Calculated properties

| Crystal | Space group | Case | Theory | Calculated VBM–CBM gap [eV] | lab value |
|---|---|---|---|---|---|
| HfS2 | Fd-3m | (001) surface, 10.2 Å film | PBEsol | 0.64 | bulk HfS2 (1T, CdI2-type, P-3m1): band gap = 1.99 eV (300 K, optical absorption) |